{"compound": "cesium silver bismuth bromide double perovskite", "method": "optB88-vdW", "volume [Å³/atom]": 36}
{"compound": "KV2O4(IO3)3", "space_group": "Ima2", "method": "BEEF-vdW", "volume [Å³/atom]": 16, "experiment": "volume = 15.30 Å³/atom (293 K, diffraction)"}
{"compound": "Ba5Ta4O15", "space_group": "P-3m1", "system": "on the r2SCAN+D4 structure", "method": "DFT (r2SCAN)", "electronic permittivity": 4.40}
{"compound": "TlInP2Se6", "space_group": "P-1, #2", "method": "AM05", "remark": "it relaxed far from the starting structure", "volume [Å³/atom]": 31, "experiment": "volume = 26.06 Å³/atom (175 K, diffraction)"}